Q: What does PBE+D3(BJ) give for rutile tin dioxide (#136) (+1.5% [100]/[001] shear strain) (remark: without LO-TO splitting)?
A: The ω_max(Γ) is 712 cm^-1.
Experiment gives unstrained SnO2 (rutile, P42/mnm) a highest zone-centre phonon of 779.2 cm⁻¹ (powder, Raman).

Q: What does PBE+D3(BJ) give for InSbSeTe2 (R3m)?
A: The density is 6.524 g/cm³, the average nearest-neighbour interatomic distance is 2.930 Å, the unit cell dimension a is 4.185 Å, the c is 28.74 Å and the ⟨d_NN⟩ (In site, 6-fold coordination) is 2.913 Å.

Task: estimate the PBE+U result for ZnCrAlO4 (#74).
Answer: magnetic moment per atom 0.00 μB per atom

Q: What does rev-vdW-DF2 give for SrSnO2 (P4mm)?
A: The density is 5.842 g/cm³, the average nearest-neighbour interatomic distance is 2.289 Å, the unit cell dimension a is 4.189 Å, the c is 3.860 Å and the ⟨d_NN⟩ (Sr site, 4-fold coordination) is 2.494 Å.

Q: What does PET-OMAD-S (machine-learned potential) give for Hf2Si2PI (P4mm)?
A: The lowest zone-center optical phonon frequency (negative if imaginary) is 72.25 cm^-1.

Task: estimate the PBE+D4 result for rutile-type magnesium hydride (4 GPa).
Answer: harmonic mean of the directional hole effective masses 0.959 m_0

Q: What does PET-OMat-S (machine-learned potential) give for Ni4SiGe3 (#6) (+1.2% [001]/[010] shear strain)?
A: The E_strained − E_unstrained is 0.424 meV per atom and the shear stress τ is 0.858 GPa.

Q: What does DFT (PBEsol) give for InGa2Sb3 (#146)?
A: The volume is 30.5 Å3/atom.

Task: estimate the DFT (PBE) result for Ti4InAlO2 (P-6m2).
Answer: volume 13.8 Å3/atom

Q: What does DFT (PBE) give for MnFeTe2 (#164) (remark: doubtful)?
A: The density of states N(E) averaged over approximately E_F ± 0.2 eV is 0.474 states/eV per atom and the spin polarization P close to the Fermi level is 39.55 %.

Task: estimate the DFT (PBE) result for TlIn (#166).
Answer: heat of formation 0.02 eV per atom

Q: What does PBE0@PBE give for monoclinic ZrO2 (P21/c)?
A: The theoretical bandgap energy is 6.30 eV.
When ZrO2 (P21/c) is measured, the band gap is 5.5 eV.